According to DFT (PBEsol), the zirconium vanadium silicide Zr2VSi2 in P4/mbm, no. 127 has a near-Fermi-level density of states (DOS, window half-width ≈ 0.2 eV) of 0.569 states/eV per atom. According to MACE-MPA-0+D3(BJ) (machine-learned potential), C18H10Cl2O2Se2 in P-1, no. 2 has a ΔE_f of -0.17 eV atom⁻¹. At the TM level, intermetallic CoNiMn2 in P-6m2, no. 187 (remark: doubtful: it includes the strain energy of another functional's geometry) shows a ΔE_f of 0.09 eV atom⁻¹. According to WC, intermetallic BaAgBi in P63/mmc, no. 194 has a computed electronic band gap of 0.00 eV. At the HSE06 hybrid DFT level, Cu2ZnSiS3Te in P1, no. 1 shows a computed electronic band gap of 1.57 eV. According to r²SCAN+rVV10, K2LiScBr6 in I4/m has a computed minimum direct band gap of 3.578 eV. According to MS-PBEl, Zr3VCN3 in P4/mmm, no. 123 (remark: not the ground state) has a ΔE_f of -1.32 eV atom⁻¹. At the TASK level, Pb2SnS2Te in P-3m1, no. 164 shows a computed minimum direct band gap of 1.071 eV. According to DFT (PBEsol), Ga2STe2 in Imm2, no. 44 has a computed minimum direct band gap of 1.422 eV. According to PET-OMat-S (machine-learned potential), the chromium iron nitride Cr2FeN in P63/mmc, no. 194 (remark: without LO-TO splitting) has a highest Γ-point phonon frequency of 627 cm^-1. In the lab, Li2O (Fm-3m) shows a Young's modulus of 140 GPa (ceramic), a C11 of 202 GPa (300 K, inelastic neutron scattering), a C12 of 21.5 GPa (300 K, inelastic neutron scattering) and a C44 of 59 GPa (300 K, inelastic neutron scattering). According to MACE-MPA-0 (machine-learned potential), Li2O in Fm-3m has a G_VRH of 57.54 GPa, a Hill-averaged Young's modulus of 140.6 GPa, a single-crystal elastic constant C11 of 191.2 GPa, a single-crystal elastic constant C12 of 30.63 GPa, a single-crystal elastic constant C44 of 45.93 GPa and a Poisson's ratio (Voigt–Reuss–Hill average) of 0.222. According to HSE06+D3, C10H6Se2 in P-1, no. 2 (under an applied pressure of 1 GPa) has an a-axis length of 5.608 Å, a lattice parameter b of 7.616 Å, a unit-cell parameter c of 9.852 Å, a volumetric mass density of 2.325 g/cc, a nearest-neighbor distance averaged over all atoms of 1.236 Å and a d_min(Se–first shell) of 1.867 Å.